* AlB2-type ThAl2: DFT-r2SCAN E_form -0.50 eV atom⁻¹ [observed: formation enthalpy -140 kJ/mol, or -0.485 eV/atom (298 K, direct synthesis calorimetry)]
* CuMg2InS4 [Pmn21], temperature: 300, grain: 20: r2SCAN+rVV10 largest principal value of the r2SCAN BTE lattice thermal conductivity tensor at room temperature 7.04 W m-1 K-1, isotopically pure average lattice thermal conductivity at room temperature (r2SCAN, BTE) 6.38 W m-1 K-1, r2SCAN BTE 4ph share of heat-carrying phonon scattering at room temperature 14.6 %, phonon mean-free-path at a normalised accumulated thermal conductivity of 0.5 at room temperature (Peierls–Boltzmann equation, r²SCAN) 131.5 nm, lattice thermal conductivity along the a axis at room temperature from the Boltzmann transport equation with r2SCAN 7.04 W m-1 K-1, lattice thermal cond. κ_latt ∥ b (T = 300 K, r2SCAN, Boltzmann eq.) 5.42 W m-1 K-1